We ran PBE on half-Heusler MgLiAs (uniaxial [001] strain of +1.5%) and found that its min. optical phonon freq. at Γ (imag. as negative) is 236.2 cm⁻¹, its orientationally averaged electronic relative permittivity ε<sub>r</sub>,∞ is 7.984 and its static refractive index n(0) averaged over directions is 2.826. When Sn<sub>2</sub>Cu<sub>3</sub>Pd<sub>3</sub> (No. 166) is calculated with PBE, the calculated density is 9.839 g/cm³, the average nearest-neighbour interatomic distance is 2.657 Å, the unit-cell edge length a is 4.476 Å, the unit-cell parameter c is 21.80 Å and the average nearest-neighbor distance at the 14-coordinate Pd site is 2.941 Å. When TaBiBa<sub>2</sub>O<sub>6</sub> (No. 14) is calculated with r2SCAN, the formation enthalpy is -2.68 eV/atom. We ran WC on PdCo (No. 166) and found that its net spin moment is 1.09 μB per atom. When PdCo (alloy, Fm-3m) is measured, the saturation moment per atom is 1.165 μB (magnetic induction). We ran LDA on Cd<sub>4</sub>SnSeTe<sub>4</sub> (No. 8) (using the SnGe<sub>4</sub>SeTe<sub>4</sub> cell parameters) and found that its near-Fermi-level density of states (DOS, window half-width ≈ 0.2 eV) is 0.174 states/eV per atom. When CrLaGe<sub>2</sub> (No. 63) is calculated with PBEsol, the atomic volume is 20.7 Å³ per atom. We ran PBE on NiPt<sub>2</sub>Ge<sub>2</sub> (No. 38) (uniaxial [100] strain of +1%) and found that its unit-cell edge length a is 7.577 Å, its b-axis length is 3.442 Å, its unit-cell parameter c is 11.93 Å, its calculated density is 12.68 g/cm³, its average nearest-neighbour interatomic distance is 2.504 Å and its shortest Ge–neighbor distance in the first coordination shell is 2.460 Å. We ran PBE on VTaN<sub>2</sub> (No. 156) and found that its near-Fermi-level density of states (DOS, window half-width ≈ 0.2 eV) is 0.433 states/eV per atom, its ⟨v<sub>F</sub>⟩ is 2.548 10⁵ m/s, its intraband plasma frequency ω<sub>p</sub> (isotropic average) is 2.693 eV, its unscreened plasma energy in the basal plane is 2.486 eV, its Drude ħω_p (c-axis component) is 3.065 eV and its ρ × λ (directional average) is 24.77 10⁻¹⁶ Ω m². We ran r²SCAN+rVV10 on Ge<sub>2</sub>SiC (No. 156) and found that its near-Fermi-level density of states (DOS, window half-width ≈ 0.2 eV) is 0.374 states/eV per atom and its ⟨v<sub>F</sub>⟩ is 6.849 10⁵ m/s. When Al<sub>5</sub>GaP<sub>3</sub>As<sub>3</sub> (No. 156) (under biaxial strain of -2% in the (0001) plane) is calculated with LDA, the atomic volume is 20.5 Å³ per atom. We ran PBE on Pb<sub>2</sub>Cs<sub>2</sub>Cl<sub>3</sub>Br<sub>3</sub> (No. 115) (under biaxial strain of +3% in the (001) plane) (remark: doubtful) and found that its ΔE vs. the undeformed cell is 9.663 meV/atom. We ran PBEsol on sidorenkite (MnNa<sub>3</sub>CPO<sub>7</sub>) (uniaxial [001] strain of +2%) and found that its unit-cell edge length a is 5.112 Å, its b-axis length is 6.658 Å, its unit-cell parameter c is 9.151 Å, its calculated density is 2.974 g/cm³, its average nearest-neighbour interatomic distance is 1.699 Å and its shortest P–neighbor distance in the first coordination shell is 1.548 Å. Experiment gives MnNa3CPO7 (P21/m) a = 8.986, b = 6.736, c = 5.16 Å (300 K, powder X-ray diffraction, on the paper's own axes). Experiment gives unstrained MnNa3CPO7 (sidorenkite, P21/m) a density of 2.9 g/cm³. We ran PBE on ZrTiO4 (P21/m) (-0.75% biaxial strain in the (100) plane) and found that its unit-cell edge length a is 5.378 Å, its b-axis length is 3.434 Å, its unit-cell parameter c is 7.358 Å, its calculated density is 5.082 g/cm³, its average nearest-neighbour interatomic distance is 1.971 Å and its shortest O–neighbor distance in the first coordination shell is 1.929 Å. As measured, unstrained ZrTiO4 (orthorhombic, Pbcn) has a density of 5.15 g/cm³ (theoretical density from unit cell). We ran PBE on cubic PbCsBr<sub>3</sub> (uniaxial [111] strain of -1.6%) and found that its atomic volume is 43.2 Å³ per atom. Measurements on unstrained PbCsBr3 (Pm-3m) find a volume of 40.45 Å³/atom (diffraction). We ran PBE on HfTiO4 (P4/nbm) (started as P4/nbm) and found that its formation enthalpy is -3.28 eV/atom. Experiment gives HfTiO4 (orthorhombic alpha-PbO2 type, disordered, Pbcn) a formation enthalpy of -2034 kJ/mol, or -3.513 eV/atom (powder, 298 K, oxide-melt solution calorimetry with tabulated oxide enthalpies). We ran LDA+U on TiZrCa<sub>2</sub>O<sub>6</sub> (No. 123) and found that its calculated minimum direct energy gap is 2.713 eV.